Computed values

[RPBE] 211 MAX phase AlV₂C: isotropic shear modulus = 128 GPa, effective isotropic Young modulus Y = 305 GPa, isotropic Poisson ratio ν = 0.190, second-order elastic constant C11 = 324 GPa, second-order elastic constant C12 = 68.2 GPa, second-order elastic constant C13 = 95.4 GPa [experiment: shear modulus = 116 GPa, Young's modulus = 277 GPa (polycrystal, sound velocity), Poisson's ratio = 0.2 (211 MAX phase)]
[r2SCAN+rVV10] AlSrLiF₆ in P3̄1c, No. 163: isotropic shear modulus = 32.4 GPa, effective isotropic Young modulus Y = 83.9 GPa, isotropic Poisson ratio ν = 0.296, second-order elastic constant C11 = 109 GPa, second-order elastic constant C12 = 43.1 GPa, second-order elastic constant C13 = 51.3 GPa [experiment: Young's modulus = 109 GPa (trigonal, 300 K)]
[BLYP] rock-salt SrTe in Fm-3m: isotropic shear modulus = 19.3 GPa, effective isotropic Young modulus Y = 47.5 GPa, isotropic Poisson ratio ν = 0.231, second-order elastic constant C11 = 64.6 GPa, second-order elastic constant C12 = 11.8 GPa, second-order elastic constant C13 = 11.8 GPa
[PBE0] hexagonal close-packed Tc: isotropic shear modulus = 139 GPa, effective isotropic Young modulus Y = 367 GPa, isotropic Poisson ratio ν = 0.323, second-order elastic constant C11 = 577 GPa, second-order elastic constant C12 = 255 GPa, second-order elastic constant C13 = 197 GPa [experiment: shear modulus = 124 GPa (hcp, polycrystal, 78 K), Young's modulus = 322 GPa (hcp), Poisson's ratio = 0.31 (hcp)]
[HSE] spessartine (Al₂Mn₃Si₃O₁₂): isotropic shear modulus = 93.1 GPa, effective isotropic Young modulus Y = 237 GPa, isotropic Poisson ratio ν = 0.275, second-order elastic constant C11 = 303 GPa, second-order elastic constant C12 = 112 GPa, second-order elastic constant C13 = 112 GPa [experiment: shear modulus = 93.35 GPa (garnet, single crystal, 298 K, Hill average of single-crystal constants, resonance), Poisson's ratio = 0.274 (garnet, 298 K, Hill average from single-crystal constants, resonance), C11 = 310 GPa (295 K, Brillouin scattering), C12 = 113.5 GPa (spessartite, garnet, single crystal, 298 K, 95 mol% spessartite)]
[vdW-DF3-opt2] NaTl-type InLi: isotropic shear modulus = 9.77 GPa, effective isotropic Young modulus Y = 26.8 GPa, isotropic Poisson ratio ν = 0.373, second-order elastic constant C11 = 37.0 GPa, second-order elastic constant C12 = 34.5 GPa, second-order elastic constant C13 = 34.5 GPa [experiment: C11 = 55.89 GPa (single crystal, 293 K, ultrasonic), C12 = 41.69 GPa (single crystal, 293 K, ultrasonic)]
[BEEF-vdW] CsCl-type CsI: isotropic shear modulus = 5.47 GPa, effective isotropic Young modulus Y = 13.6 GPa, isotropic Poisson ratio ν = 0.248, second-order elastic constant C11 = 19.8 GPa, second-order elastic constant C12 = 3.6 GPa, second-order elastic constant C13 = 3.6 GPa [experiment: shear modulus = 7.37 GPa (CsCl type, 286 K, Hill average from single-crystal constants, ultrasonic pulse), Young's modulus = 18 GPa (cubic, 293 K, polycrystal average from single-crystal data), Poisson's ratio = 0.255 (298 K, adiabatic, Hill average of single-crystal elastic constants, ultrasonic), C11 = 27.4 GPa (at 4.2 K, on a single crystal), C12 = 6.61 GPa (CsCl type, single crystal, 298 K, adiabatic)]
[HSE06+D3] CsCl-type CdTm in Pm3̄m, No. 221: isotropic shear modulus = 38.1 GPa, effective isotropic Young modulus Y = 97.0 GPa, isotropic Poisson ratio ν = 0.275, second-order elastic constant C11 = 95.5 GPa, second-order elastic constant C12 = 59.8 GPa, second-order elastic constant C13 = 59.8 GPa
[revPBE+D3] cubic SnBaO₃: isotropic shear modulus = 92.6 GPa, effective isotropic Young modulus Y = 227 GPa, isotropic Poisson ratio ν = 0.225, second-order elastic constant C11 = 262 GPa, second-order elastic constant C12 = 75.2 GPa, second-order elastic constant C13 = 75.2 GPa [experiment: shear modulus = 99.9 GPa (polycrystal, 95% dense, ultrasonic pulse-echo), Young's modulus = 244 GPa (ceramic, 298 K, 95% dense), Poisson's ratio = 0.22 (ceramic, 298 K, 95% dense, derived from measured E and G)]
[r2SCAN+D4] Ni₂YB₂C in I4/mmm, No. 139: isotropic shear modulus = 83.5 GPa, effective isotropic Young modulus Y = 220 GPa, isotropic Poisson ratio ν = 0.316, second-order elastic constant C11 = 307 GPa, second-order elastic constant C12 = 150 GPa, second-order elastic constant C13 = 147 GPa [experiment: C11 = 279.4 GPa (77 K, ultrasonic phase method), C12 = 157 GPa (single crystal, 300 K, resonant ultrasound spectroscopy), C13 = 125 GPa (300 K, ultrasound)]
[AM05] ZnO: isotropic shear modulus = 42.4 GPa, effective isotropic Young modulus Y = 115 GPa, isotropic Poisson ratio ν = 0.363, second-order elastic constant C11 = 201 GPa, second-order elastic constant C12 = 118 GPa, second-order elastic constant C13 = 103 GPa [experiment: shear modulus = 44.3 GPa, Young's modulus = 116 GPa (ceramic, 298 K, 1.8% porosity), Poisson's ratio = 0.345 (isotropic average of measured elastic constants), C11 = 210 GPa (single crystal), C12 = 121.1 GPa (single crystal), C13 = 105.1 GPa (single crystal, 300 K)]
[HSE] sinoite (Si₂ON₂): isotropic shear modulus = 102 GPa, effective isotropic Young modulus Y = 247 GPa, isotropic Poisson ratio ν = 0.215, second-order elastic constant C11 = 336 GPa, second-order elastic constant C12 = 90.4 GPa, second-order elastic constant C13 = 58.6 GPa [experiment: shear modulus = 92 GPa (ceramic, hot-pressed), Young's modulus = 216.5 GPa (polycrystal, 100% dense, ultrasonic pulse-echo overlap and resonance), Poisson's ratio = 0.2 (ceramic, extrapolated to zero porosity, MgO additive, ultrasonic phase comparison)]